Calculations on ZnBe3STe3 [R3m, rhombohedral] with PBEsol yield a volume of 21.2 Å³/atom.
With r2SCAN, we obtain for Sc2C [P-3m1, trigonal] (at 8 GPa) a volume of 16.6 Å³/atom.
In experiments on InSb (F-43m), the volume is 34.12 Å³/atom (diffraction). Calculations on InSb [P42/mnm, tetragonal] with r2SCAN+rVV10 yield a volume of 36.7 Å³/atom.
Calculations on ordered Ta0.5Nb0.5N [Cm, monoclinic] (at 6 GPa) with PBEsol yield a volume of 12.5 Å³/atom.
Calculations on ZnAgCaSi2 [F222, orthorhombic] (I-4m2 order) with r2SCAN yield a volume of 18.4 Å³/atom.
Calculations on PtNiCo2Hf4 [Pm, monoclinic] (at 20 GPa) with MACE-MPA-0 (machine-learned potential) yield a volume of 15.1 Å³/atom.
With PBEsol, we obtain for SnIn7Pt4Rh2 [Pm, monoclinic] a volume of 20.5 Å³/atom.
Calculations on Fe2S2ClI [Pmm2, orthorhombic] with rev-vdW-DF2 yield a volume of 20.0 Å³/atom.
Calculations on PbNbNO2 [P4/mmm] (at 12 GPa) with r2SCAN yield a volume of 12.7 Å³/atom.
Measurements on TiC (Fm-3m) find a volume of 10.13 Å³/atom (diffraction). With SCAN, we obtain for TiC [P63/mmc, hexagonal] a volume of 10.7 Å³/atom.
Calculations on Y4CuZn [P4/mmm] with vdW-DF-C09 yield a volume of 24.1 Å³/atom.
With PBEsol, we obtain for Al2In3BSb6 [P3m1, trigonal] a volume of 30.0 Å³/atom.
Calculations on Pb7Se6Te [C2/m] with r2SCAN yield a volume of 30.2 Å³/atom.
Experimentally, BF2 (P21/c) at ambient pressure has a volume of 14.07 Å³/atom (diffraction). With r2SCAN+D3(BJ), we obtain for BF2 [P21/c, monoclinic] (at 0.5 GPa) a volume of 12.0 Å³/atom.
With LDA, we obtain for Pb2TlF5 [I4/mmm, tetragonal] a volume of 16.6 Å³/atom.
With EAM (force field), we obtain for Al5Ni [P-3m1, trigonal] a volume of 15.8 Å³/atom.
When NbNaO3 (Pm-3m) at ambient pressure is measured, the volume is 12.24 Å³/atom (diffraction). With r2SCAN, we obtain for cubic NbNaO3 (at 4 GPa) a volume of 12.1 Å³/atom.
With PBEsol, we obtain for Ta2MoSi2C5 [P3m1] (P3m1 order with 43% unlike pairs) a volume of 12.2 Å³/atom.
With r2SCAN, we obtain for GaAlO3 [C2/c, monoclinic] a volume of 9.8 Å³/atom.
With PET-OMat-S (machine-learned potential), we obtain for In3PAs2 [Cm, monoclinic] a volume of 28.6 Å³/atom.
With SevenNet-0 (machine-learned potential), we obtain for RuIrSr [Imma, orthorhombic] a volume of 19.5 Å³/atom.
With PET-OMat-S (machine-learned potential), we obtain for AgAu5P [P4/mmm, tetragonal] a volume of 18.2 Å³/atom.
With PBEsol, we obtain for AlCoGe [Pnma, orthorhombic] a volume of 14.1 Å³/atom.
With HSE06, we obtain for BiAlO3 [P21/m] a volume of 13.2 Å³/atom.